DFT results

According to PBEsol, orthorhombic Ta3CuAu2Zn6 [Cmmm] has a volume of 15.0 Å³/atom.
At the PBEsol level, monoclinic AgTeSe4 [P2/c] shows a volume of 26.4 Å³/atom.
At the PBEsol level, tetragonal Ba5CaMg4 [P4/mmm] shows a volume of 41.4 Å³/atom.
At the PBEsol level, CaTiF6 [Fm-3m] shows a volume of 17.4 Å³/atom. Experiment gives CaTiF6 (R-3m) a volume of 16.99 Å³/atom (diffraction).
According to PET-OMat-S (machine-learned potential), RhPd4Pt4 [Cm] has a volume of 15.3 Å³/atom.
According to PBEsol, FeMn4CoPt4 [Amm2] has a volume of 13.2 Å³/atom.
According to PBEsol, monoclinic SnGe4Te5 [Cm] has a volume of 27.0 Å³/atom.
According to PBEsol, cubic Sc4ZrTi3Co8 [Pm-3m] has a volume of 13.9 Å³/atom.
According to rVV10, monoclinic MnNb2S6 [C2/m] (remark: not the ground state) has a volume of 19.8 Å³/atom.
According to r²SCAN, monoclinic Cu2SnTeS2 [Cc] has a volume of 22.5 Å³/atom.
At the PBEsol level, monoclinic Fe3CoPd4Mn4Ni4 [P2/m] (remark: doubtful) shows a volume of 12.0 Å³/atom.
At the PBEsol level, trigonal LaAl2Ge2 [P-3m1] shows a volume of 21.9 Å³/atom. When it is measured, the volume is 22.43 Å³/atom (diffraction).
At the EAM (force field) level, orthorhombic Ti2TaCo3 [Imma] shows a volume of 14.1 Å³/atom.
At the PBEsol level, monoclinic MgAu3Zn4 [C2/m] shows a volume of 15.5 Å³/atom.
According to PBEsol, tetragonal MgHg4STe4 [I-4m2] has a volume of 32.3 Å³/atom.
At the MACE-MPA-0 (machine-learned potential) level, tetragonal LaSnO [P4/nmm] shows a volume of 23.1 Å³/atom.
At the LDA level, RuIrO4 [I41md] shows a volume of 10.2 Å³/atom.
At the MACE-MPA-0+D3(BJ) (machine-learned potential) level, monoclinic Sn2SiGeO6 [C2/m] shows a volume of 12.8 Å³/atom.
According to PBEsol, tetragonal NiAu8 [I4/mmm] has a volume of 16.3 Å³/atom.
At the PBEsol level, GaAlAsSb [P2/m] shows a volume of 26.4 Å³/atom.
At the SevenNet-l3i5+D3(BJ) (machine-learned potential) level, rhombohedral SrPbScBiO6 [R3] shows a volume of 14.2 Å³/atom.
At the r2SCAN+rVV10 level, monoclinic PtSnMoS6 [C2] shows a volume of 20.9 Å³/atom.
At the PBEsol level, cubic TiCrIrZn [F-43m] shows a volume of 13.8 Å³/atom.
At the rev-vdW-DF2 level, orthorhombic W2Ru4IrPt [Amm2] shows a volume of 14.3 Å³/atom.